AgCuCl$_2$ [R3m, No. 160], pressure: 3 GPa / PBE / average volume per atom: 21.4 Å³ per atom
CdMnCl$_4$, 2D slab, uniaxial strain ε$_{yy}$ = +2%, y in-plane and ⊥ shortest lattice vector / r²SCAN (remark: doubtful) / orientationally averaged effective hole mass (harmonic average): 1.394 m₀
Zn4HfGeSi2N8 [P1] / PW91 (remark: doubtful: it includes the strain energy of another functional's geometry) / heat of formation: -0.66 eV/atom
MgZn$_6$Se$_7$ [R3m, No. 160], +1.6% isotropic strain within the (0001) plane / PET-MAD-S 1.6+D3(BJ) (machine-learned potential) / E(ε) − E(0): 4.413 meV per atom / mean in-plane stress σ$_∥$ (positive = tensile): 1.898 GPa
Ce2HfO6 [P-3m1] / HSE06 / calculated electronic band gap: 3.30 eV
SrBaZr2O6 [Amm2] / PBE / CBM effective mass: 0.54 m₀
MgZnTe$_2$ [P3m1, No. 156] / PBE / heat of formation: -0.65 eV/atom
Pb$_2$TiNbO$_6$ [P4/mmm, No. 123] / r²SCAN / density of electronic states g(E) within roughly 0.2 eV on either side of the Fermi level: 0.238 states/eV per atom
Sc$_2$AlY$_3$N$_6$ [P2/m, No. 10] / LDA / average volume per atom: 12.0 Å³ per atom
Na5FeO4 [Pmmn] / PBE+U / average volume per atom: 14.8 Å³ per atom [experiment: Na5FeO4 (Pbca): volume = 13.95 Å³/atom (diffraction)]
1T-HfS2 [P-3m1] / PBE+D3(BJ) / G$_{Hill}$: 29.02 GPa / aggregate Young's modulus Y (VRH): 70.21 GPa / elastic stiffness constant C$_{11}$: 147.1 GPa / elastic stiffness constant C$_{12}$: 27.27 GPa / elastic stiffness constant C$_{13}$: 8.42 GPa
cuprostibite (Cu$_2$Sb) / SevenNet-0 (machine-learned potential) / average volume per atom: 16.5 Å³ per atom [experiment: volume = 16.28 Å³/atom (diffraction)]
HfSnO4 [P-421m] / HSE06+D3(BJ) / calculated smallest valence-to-conduction band gap at the same k-point: 4.377 eV
Ca$_2$MgH$_4$Sb$_2$O$_{10}$ [P-1, No. 2], with the lattice vectors of Ca$_2$MgH$_4$P$_2$O$_{10}$ / PBEsol / calculated electronic band gap: 2.65 eV
cubic K$_2$SnCl$_6$, +2.25% isotropic strain within the (001) plane / PBE / average volume per atom: 30.4 Å³ per atom [experiment: unstrained K2SnCl6 (Fm-3m): volume = 27.64 Å³/atom (diffraction)]
LiHg$_2$Al$_2$ [P4/nmm, No. 129] / SevenNet-l3i5 (machine-learned potential) / average volume per atom: 21.7 Å³ per atom
Ta2NbGe3Si3 [C2] / PBEsol / minimum first-shell coordination distance d$_{min}$ of Ge: 2.605 Å / longest Ge–neighbour distance in the first coordination sphere: 2.855 Å
AlB$_5$As$_6$ [Pm, No. 6], +1% isotropic strain within the (100) plane / GFN1-xTB (tight binding) / E(ε) − E(0): 2.633 meV per atom / mean in-plane stress σ$_∥$ (positive = tensile): 2.885 GPa
Sn$_2$GeSiO$_8$ [C2, No. 5], -1.5% isotropic strain within the (001) plane / PBEsol / longest Si–neighbour distance in the first coordination sphere: 1.641 Å / perpendicular strain ε$_⊥$ along the (001) normal: 0.629 %
Nb$_2$O$_5$ [Cmmm, No. 65] / MACE-MPA-0 (machine-learned potential) / min. optical phonon freq. at Γ (imag. as negative): -222.9 1/cm
LiCaAlF6 [P-31c] / vdW-DF2 (remark: doubtful: it includes the strain energy of another functional's geometry) / heat of formation: -3.96 eV/atom
Al$_3$As$_2$Sb [Imm2, No. 44], (001) biaxial strain, ε$_∥$ = +2%, ε$_⊥$ = 0 / PBEsol / min. optical phonon freq. at Γ (imag. as negative): 75.65 1/cm
CdSnF6 [R-3], +4.5% biaxial strain in the (0001) plane / PBE (remark: doubtful) / unit cell dimension a: 5.897 Å [experiment: unstrained CdSnF6 (R-3): a = 5.37, c = 14.47 Å (diffraction)]
monoclinic cesium hydrogen sulfate, -1% biaxial strain in the (100) plane / PBE+D3(BJ) / CBM effective mass: 0.48 m₀
B2 CoAl / PBE / elastic stiffness constant C$_{44}$: 141.3 GPa / ν$_{VRH}$: 0.246 / longitudinal sound speed in the polycrystalline material: 7.280 km/s / aggregate shear-wave velocity V$_S$: 4.223 km/s / Debye temperature derived from elastic moduli: 616.4 K [experiment: Debye temperature = 630 K (calorimetric, adiabatic low-temperature calorimetry)]
VMo$_3$P$_4$ [Pmm2, No. 25], +3% [001] uniaxial strain / LDA / calculated electronic band gap: 0.00 eV
NbO$_2$, 2D slab / PBE / min. optical phonon freq. at Γ (imag. as negative): 204.5 1/cm
NaCuH2Te2 [Pccm] / WC (remark: doubtful) / CBM effective mass: 0.47 m₀
Ge$_2$Sb$_2$Se$_2$Te$_3$ [Cm, No. 8] / r²SCAN / average volume per atom: 30.5 Å³ per atom
ZrSSe, 2D slab / MS2 / conduction band minimum below the vacuum level: 5.20 eV
cubic perovskite BaTiO$_3$ / PBEsol / min. optical phonon freq. at Γ (imag. as negative): -184.1 1/cm / average electronic part of the relative permittivity: 6.803 / directionally averaged long-wavelength refractive index: 2.608 / birefringence Δn (n$_e$ − n$_o$): 0.000 [experiment: refractive index = 2.4 (cubic perovskite, single crystal, paraelectric phase); BaTiO3 (P4mm): electronic permittivity = 5.8 (square of refractive index), size of the birefringence = 0.064 (single crystal, at 600 nm)]
GaAl$_3$O$_6$ [R3, No. 146], [11-20], [0001] shear strain component = +5.4% / PBEsol / CBM effective mass: 0.38 m₀